DFT results

Calculations on rhombohedral Te8TiV3 (space group R-3m) (spin-parallel state) with rVV10 yield a V/N of 27.5 Å³/atom.
Measurements on C14H16Ag2N6O8 (P-1) at ambient pressure find a volume of 9.93 Å³/atom (173 K, diffraction). Calculations on triclinic C14H16Ag2N6O8 (space group P-1) (at p = 4 GPa) with PET-OMAD-S+D3(BJ) (machine-learned potential) yield a V/N of 8.2 Å³/atom.
With PET-OMat-S (machine-learned potential), we obtain for hexagonal CoGe2Pt2Ti (space group P-6m2) (at p = 6 GPa) a V/N of 14.3 Å³/atom.
Calculations on trigonal Pt3S6Se4Ta2 (space group P3m1) with rev-vdW-DF2 yield a V/N of 20.2 Å³/atom.
Calculations on monoclinic Al2Co3NiPtTi3 (space group Cm) (uniaxial strain ε = -1.2% along [010]) with GGA-PBEsol yield a V/N of 12.8 Å³/atom.
With HISS, we obtain for orthorhombic Al3Ni3Ru2Si2 (space group Amm2) ((001)-plane biaxial strain: +3%) a V/N of 12.2 Å³/atom.
With PET-OMAD-S (machine-learned potential), we obtain for rhombohedral ordered In0.5Al0.5Te (space group R-3m) a V/N of 26.9 Å³/atom.
With GGA-PBEsol, we obtain for rhombohedral F6KPd (space group R-3m) (uniaxial strain ε = -3.6% along [1-100]) a V/N of 14.4 Å³/atom.
When unstrained C5FeO5 (C2/c) is measured, the volume is 16.01 Å³/atom (diffraction). Calculations on monoclinic C5FeO5 (space group C2/c) ((100)-plane biaxial strain: -1.2%) with HSE06+D3 yield a V/N of 15.6 Å³/atom.
Calculations on monoclinic Co3FeMnNi3 (space group C2/m) with MEAM (force field) yield a V/N of 11.3 Å³/atom.
With r²SCAN, we obtain for tetragonal AgHfNb (space group I4mm) a V/N of 18.9 Å³/atom.
Calculations on orthorhombic BaGaInO4 (space group Imma) with GGA-PBEsol yield a V/N of 14.6 Å³/atom.
With GGA-PBEsol, we obtain for tetragonal ordered Sc0.6Al0.4N (space group I-4m2) a V/N of 12.6 Å³/atom.
Calculations on tetragonal AsCaRu (space group P4/nmm) with r2SCAN+D3(BJ) yield a V/N of 19.4 Å³/atom.
Calculations on trigonal Cd2PbSe2Te (space group P3m1) with SCAN yield a V/N of 33.4 Å³/atom.
Calculations on tetragonal CrO2Sr (space group P4/mmm) ((100)-plane biaxial strain: +2%) with optPBE-vdW yield a V/N of 14.2 Å³/atom.
Calculations on C22H24Se4 (space group P-1) with rVV10 (remark: doubtful: the cell isn't fully relaxed) yield a V/N of 10.4 Å³/atom.
Experiment gives ZrPt3 (Pm-3m) a volume of 15.88 Å³/atom (diffraction). Calculations on L12 ZrPt3 (space group Pm-3m) with rSCAN yield a V/N of 16.3 Å³/atom.
Calculations on cubic RuTa7 (space group Im-3m) with PET-OMat-S (machine-learned potential) yield a V/N of 17.6 Å³/atom.
Calculations on tetragonal NbO5V (space group P4/nmm) (uniaxial strain ε = +1.5% along [100]) with r2SCAN+D3(BJ) yield a V/N of 13.1 Å³/atom.
With MACE-MPA-0 (machine-learned potential), we obtain for trigonal AlB2InN4 (space group P3m1) a V/N of 9.3 Å³/atom.
With HSE, we obtain for NaHS (space group P21/m) a V/N of 17.3 Å³/atom.
Experiment gives Cu (Fm-3m) a volume of 11.81 Å³/atom (diffraction). Calculations on Cu (space group Fm-3m) with EAM (force field) yield a V/N of 11.8 Å³/atom.
With PBEsol+D3, we obtain for rhombohedral Cl2FLa (space group R3m) (uniaxial strain ε = +1% along [1-100]) (remark: doubtful: it relaxed to a cell whose proportions differ from the given one's by over 8%) a V/N of 22.0 Å³/atom.